First-principles data

At the PBE level, RuCu [R-3m] (remark: doubtful: it includes the strain energy of another functional's geometry) shows a formation enthalpy of 0.31 eV per atom.
At the PBEsol level, GaBP2 [R3m] shows a formation enthalpy of -0.16 eV per atom.
According to PBEsol, rocksalt tantalum carbide [Fm-3m] has a formation enthalpy of -0.69 eV per atom. Measurements on it find a formation enthalpy of -142.7 kJ/mol (298.15 K).
At the PBE+D3(BJ) level, gamma-Si3N4 [Fd-3m] (remark: doubtful: it includes the strain energy of another functional's geometry) shows a formation enthalpy of -1.13 eV per atom. In the lab, it shows a formation enthalpy of -776 kJ/mol (powder, oxide melt drop solution calorimetry).
At the PBEsol level, BaCa2As2 [Cmc2_1] shows a formation enthalpy of -1.14 eV per atom.
According to r2SCAN, AlB2N3 [P3m1] (remark: doubtful: it includes the strain energy of another functional's geometry) has a formation enthalpy of -0.72 eV per atom.
At the r2SCAN level, Sr3YSi8 [R32] shows a formation enthalpy of -0.39 eV per atom.
According to PBE+U, GdFe4C [P6/mmm] has a formation enthalpy of -0.09 eV per atom.